DFT results

According to HSE06 hybrid DFT, an isolated sheet of BN [P-6m2, hexagonal] (3-layer) has an ionization potential of 6.60 eV. At the r2SCAN+rVV10 level, a sheet of 3R-WS2 [R3m] (2 layers) (remark: doubtful) shows an ionization potential of 5.39 eV. Experiment gives WS2 (R3m) an ionisation energy of 5.74 eV (film, 1 layer). At the DFT (PBE) level, the (11-20) facet of Al₂CS [P3m1, trigonal] (6.9 Å thick film) shows an ionization potential of 4.89 eV. At the PBEsol+D3(BJ) level, a (10-10) surface slab of CdTe (t ≈ 12 Å, outermost Te atoms replaced with Se) shows an ionization potential of 5.57 eV. At the HSE06@PBE level, an isolated sheet of alpha-SnSe (4-layer) shows an ionization potential of 4.64 eV. When SnSe (orthorhombic (GeS-type, Pnma)) is measured, the ionisation energy is 4.92 eV ((100) face, XPS secondary cut-off). At the vdW-DF-cx level, the (010) surface of Si2N2O [Cmc21] (5.5 Å film) shows an ionization potential of 6.43 eV. According to optB88-vdW, an isolated sheet of In₂SeS [P6₃mc, hexagonal] (1L) (remark: doubtful) has an ionization potential of 6.52 eV. According to DFT (PBE), the (110) surface of rock-salt ScN [Fm-3m] (6.4 Å film) has an ionization potential of 3.51 eV. At the RPBE+D3 level, the (11-20) facet of InGaNAs [P3m1, trigonal] (7.5 Å thick film) shows an ionization potential of 4.97 eV. According to DFT-LDA, an isolated sheet of As [Cmce, orthorhombic] (3-layer) has an ionization potential of 4.58 eV. According to DFT (PBEsol), the (100) facet of ZrTiO₄ [C2/m, monoclinic] (15.2 Å thick film) has an ionization potential of 6.04 eV. At the r2SCAN meta-GGA level, a sheet of TiSnPtSe6 [Cm] (1 layer) shows an ionization potential of 5.62 eV. According to DFT (PBE), the (11-20) surface of Pb4SnSe3Te2 [R3m] (6.7 Å film) has an ionization potential of 4.57 eV. According to r2SCAN+D3(BJ), the (11-20) facet of NaAuSe [P6₃/mmc, hexagonal] (4.4 Å thick film) has an ionization potential of 3.99 eV. At the DFT-LDA level, the (010) facet of CdAs [Pbca, orthorhombic] (7.8 Å thick film) shows an ionization potential of 4.70 eV. At the HSE06@PBE level, an isolated sheet of BiSbTe₃ [P2/m, monoclinic] (1L) shows an ionization potential of 5.25 eV. At the DFT (PBE) level, the (11-20) facet of CdMgSSe [P3m1, trigonal] (8.3 Å thick film) shows an ionization potential of 6.34 eV. At the rev-vdW-DF2 level, a sheet of PbBr2 [Cmce] (2 layers) shows an ionization potential of 7.07 eV. According to DFT (PBEsol), the (11-20) facet of LaYO₃ [P3m1, trigonal] (3.8 Å thick film) has an ionization potential of 4.44 eV. At the HSE06@PBE level, an isolated sheet of AgBiOCl₂ [Cmcm, orthorhombic] (2-layer) (remark: doubtful: the cells may differ in a second way, such as a distortion that only some of them made, so their differences needn't come from the stated change) shows an ionization potential of 6.22 eV. At the HSE06@PBE level, an isolated sheet of As₂Te₃ shows an ionization potential of 5.29 eV. According to DFT (PBEsol), the (100) facet of β-Ag₂Se (4.5 Å thick film) has an ionization potential of 5.49 eV. At the PBE+D3(BJ) level, the (11-20) surface of Ga2NP [P3m1] (5.3 Å film) shows an ionization potential of 5.37 eV. According to DFT-LDA, the (100) facet of NaAlSi [P4/nmm, tetragonal] (8.1 Å thick film) has an ionization potential of 3.50 eV. According to DFT-LDA, an isolated sheet of InS [P6₃/mmc, hexagonal] (4-layer) has an ionization potential of 6.03 eV. At the DFT (PBEsol) level, the (110) facet of chalcopyrite CuAlSe₂ [I-42d, tetragonal] (5.9 Å thick film) shows an ionization potential of 5.50 eV. At the DFT (PBE) level, the (110) facet of Li₃As [Fm-3m, cubic] (15.2 Å thick film) shows an ionization potential of 3.94 eV. At the PBE+D3 level, the (100) facet of In₅P₃Sb₂ [I-4m2, tetragonal] (8.7 Å thick film) shows an ionization potential of 4.53 eV. At the HSE06@PBE level, the (001) facet of trirutile MgTa₂O₆ (18.4 Å thick film) shows an ionization potential of 8.74 eV. According to DFT (PBEsol), the (11-20) facet of CdHg₂Te₃ [P3m1, trigonal] (9.2 Å thick film) has an ionization potential of 5.02 eV. According to DFT (PBEsol), the (001) surface of Ta3N5 [Cmcm] (10.2 Å film) has an ionization potential of 4.77 eV. Experimentally, Ta3N5 (orthorhombic, Cmcm) has an ionisation energy of 6.2 eV (nanostructure, UPS). According to DFT-LDA, the (010) surface of SnGe2SeTe2 [Cm] (4.2 Å film) has an ionization potential of 4.61 eV.